Computed values

trigonal CaAlAs(11-20) surface (P3m1), film thickness 9.9 Å by PBE+D3(BJ) -> VBM depth below vacuum 3.67 eV
trigonal Zn3SSeTe(11-20) surface (P3m1), film thickness 6.1 Å by PBE0@PBE -> calculated minimum vertical band gap 3.518 eV
rhombohedral Ru4GeSi3 (R3), Mn_Ru defect (next to 1 Ge, 6 Ru and 6 Si), 12.5% Mn-doped by vdW-DF-cx (remark: doubtful: the moment doesn't fit the electron count, so bands are partly filled on this k-mesh) -> calculated HOMO-LUMO gap 0.000 eV
rhombohedral MgHgSe2 (R3m) by PBEsol -> ΔHf -0.71 eV per atom
MgGeTi2O6, two-dimensional (2D) nanosheet by PBEsol (remark: doubtful: the cell and its end members may not have kept one structure) -> ΔE_mix vs. isostructural 2D GeTiO3 and 2D MgTiO3 -36.65 meV atom⁻¹
cubic Mg3ZnO4 (Pm-3m) by rigid-ion Morse (force field) -> bulk elastic modulus 173 GPa
trigonal CdZnS2 (P3m1) by PET-OMat-S+D3(BJ) (machine-learned potential) -> average volume per atom 22.2 Å³ per atom
trigonal B4N3P (P3m1) by PBEsol -> min. optical phonon freq. at Γ (imag. as negative) 217.0 cm⁻¹
rhombohedral SnZnSe2 (R3m), two-dimensional (2D) nanosheet, number of layers: 2 by PBE+D3(BJ) (remark: doubtful) -> VBM depth below vacuum 6.16 eV
orthorhombic Nb3V(100) surface (Pmma), film thickness 4.8 Å by r2SCAN -> density of states N(E) averaged over approximately EF ± 0.2 eV 0.845 states/eV per atom
monoclinic germanium arsenide, two-dimensional (2D) nanosheet, layer number N = 1 by LDA -> hole conductivity effective mass (directional harmonic mean) 0.378 m_0
rock salt hafnium carbide(001) surface, film thickness 6.9 Å by PBEsol -> average nearest-neighbor distance ⟨dNN⟩ 2.263 Å, film thickness (nucleus to nucleus) 4.605 Å, minimum nearest-neighbour distance 2.224 Å
orthorhombic Co3NiSi8 (Cmmm), B_i^{0} defect, 24-atom cell, chemical potentials of the pure elements by PBEsol (remark: doubtful: it includes the strain energy of another functional's geometry) -> defect formation enthalpy ΔHf 2.44 eV
ZnSnN2 (R3m), (11-20) surface, 10.2 Å film by MACE-MPA-0 (machine-learned potential) -> surface energy per unit area 1.04 J/m²
trigonal HfSSe (P3m1), two-dimensional (2D) nanosheet, number of layers: 3 by PBE+D3(BJ) -> EA 5.07 eV
antiperovskite Sc3AlC (Pm-3m) by PBE -> density of states N(E) averaged over approximately EF ± 0.4 eV 0.354 states/eV per atom
Cd6Zn4S6TeSe3 (P1) by PBEsol -> CBM effective mass 0.10 m_0
ScHfCu2 (P4/mmm), (110) surface, 9.0 Å film by r2SCAN -> density of states N(E) averaged over approximately EF ± 0.2 eV 0.753 states/eV per atom
monoclinic PtZn (C2/m) by PBEsol -> density of states N(E) averaged over approximately EF ± 0.4 eV 0.230 states/eV per atom
Y4P2S3 (P-43m) by r2SCAN (remark: doubtful: it includes the strain energy of another functional's geometry) -> ΔHf -1.59 eV per atom
rhombohedral GaAlPSb(11-20) surface (R3m), film thickness 4.1 Å by PBE -> surface energy per unit area 0.42 J/m²
rhombohedral CuTaO3(11-20) surface (R-3c), film thickness 5.2 Å by PBEsol -> average nearest-neighbor distance ⟨dNN⟩ 1.875 Å, film thickness (nucleus to nucleus) 4.761 Å, minimum nearest-neighbour distance 1.798 Å
kesterite Cu2ZnSnSe4 (I-4) by PBEsol -> average volume per atom 22.7 Å³ per atom; vs experimental value: Cu2ZnSnSe4 (I-42m): volume 22.93 Å³/atom (diffraction)
monoclinic Ge4S3Se5(100) surface (C2), film thickness 5.1 Å by LDA -> VBM depth below vacuum 5.53 eV
HgZnSeTe (P3m1), (11-20) surface, 8.6 Å film by HSE06 -> EA 4.01 eV
WMoCuAl5 (P4/mmm), neutral W-on-Al antisite (next to 8 Al and 4 W), 32-atom cell by PBEsol -> average outward relaxation of the first-neighbor shell around the defect -0.002 Å, maximum host-atom displacement 0.020 Å
monoclinic VSnS2Se2 (C2/m), two-dimensional (2D) nanosheet, layer number N = 1 by MACE-MPA-0 (machine-learned potential) (remark: doubtful: it includes the strain energy of another functional's geometry) -> ΔHf -0.46 eV per atom
orthorhombic Ti2Pd3 (Cmcm) by PBE -> a 14.34 Å, b-axis length 4.732 Å, lattice constant c 4.631 Å, crystal density 8.770 g/cc, average nearest-neighbor distance ⟨dNN⟩ 2.645 Å, minimum nearest-neighbour distance 2.624 Å; vs experimental value: a = 14.33, b = 4.64, c = 4.61 Å (diffraction, on the paper's own axes)
InAlPAs (Pmm2), S substituting for P, under -1.5% of biaxial strain in the (001) plane ({001} on the underlying tetragonal axes), 12.5% S by PBE -> calculated widest gap in the density of states around EF 0.732 eV, calculated HOMO-LUMO gap 0.000 eV
hexagonal Fe2SeTe (P-6m2) by LDA -> density of states N(E) averaged over approximately EF ± 0.2 eV 1.062 states/eV per atom, spin polarization near EF -53.33 %, maximum atom-resolved spin moment 2.492 Bohr magnetons
monoclinic K3GaP2(110) surface (C2/c), film thickness 21.8 Å by PBE -> EA 2.35 eV
monoclinic NiAgCu2(010) surface (P21/m), film thickness 6.6 Å by EAM (force field) -> surface energy per unit area 1.40 J/m²